Calculated properties

Experiment gives Sn3HgCs2S8 (P212121) a volume of 30.25 Å³/atom (293 K, diffraction). We ran r2SCAN+rVV10 on Sn3HgCs2S8 (space group P212121, No. 19) and found that its average volume per atom is 30 Å^3/atom.

We ran r2SCAN on Ag2Mg3Y (space group P6/mmm, No. 191) and found that its average volume per atom is 22 Å^3/atom.

When Sc4Mg5Ag (space group P4/mmm) is calculated with r2SCAN, the average volume per atom is 22 Å^3/atom.

When Rb2BaGeBr6 (space group P21/c) is calculated with r2SCAN+rVV10, the average volume per atom is 37 Å^3/atom.

We ran r2SCAN on MnVHf (space group Imma, No. 74) and found that its average volume per atom is 16 Å^3/atom.

When HfRh2Ag (space group P4/mmm) is calculated with r2SCAN, the average volume per atom is 16 Å^3/atom.

When Bi8AuPt2 (space group C2/m, No. 12) is calculated with r2SCAN+rVV10, the average volume per atom is 28 Å^3/atom.

When CrO5P (space group Cc, No. 9) is calculated with r2SCAN+U, the average volume per atom is 12 Å^3/atom.

When Cr5GeB2 (space group I4/mcm) is calculated with r2SCAN, the average volume per atom is 11 Å^3/atom.

When La2PtS (space group R-3m) is calculated with r2SCAN+rVV10, the average volume per atom is 27 Å^3/atom.

We ran r2SCAN on Sr3CuAg (space group C2/m) and found that its average volume per atom is 36 Å^3/atom.

When Bi2SnRh3 (space group Cmcm, No. 63) is calculated with r2SCAN, the average volume per atom is 20 Å^3/atom.

We ran r2SCAN+rVV10 on Ti4AlTe8 (space group F-43m, No. 216) and found that its average volume per atom is 27 Å^3/atom.

We ran r2SCAN+rVV10 on Y2SrS4 (space group Fd-3m, No. 227) and found that its average volume per atom is 28 Å^3/atom.

We ran r2SCAN on InPt3Mg2Ca3 (space group Amm2, No. 38) and found that its average volume per atom is 22 Å^3/atom.

We ran r2SCAN+rVV10 on La2GeS (space group I41/amd) and found that its average volume per atom is 28 Å^3/atom.

Experimentally, C5H5BF4KNO (Pbcm) has a volume of 11.51 Å³/atom (98 K, diffraction). When C5H5BF4KNO (space group Pbcm) is calculated with r2SCAN+rVV10, the average volume per atom is 11 Å^3/atom.

We ran r2SCAN on Ca2AgGaN (space group P21/m) and found that its average volume per atom is 20 Å^3/atom.

We ran r2SCAN on Pd5AuSe8 (space group F-43m) and found that its average volume per atom is 21 Å^3/atom.

When Ca5In4Sn (space group P4/mmm) is calculated with r2SCAN, the average volume per atom is 28 Å^3/atom.

We ran r2SCAN on Sc6C2Se3S (space group C2/m, No. 12) and found that its average volume per atom is 17 Å^3/atom.

When Ba2Pd6CuP (space group R-3m) is calculated with r2SCAN, the average volume per atom is 21 Å^3/atom.

When NiCs2SF6 (space group I4/mmm, No. 139) is calculated with r2SCAN+U, the average volume per atom is 18 Å^3/atom.

We ran r2SCAN on Zr6MoAg (space group I4/mmm) and found that its average volume per atom is 21 Å^3/atom.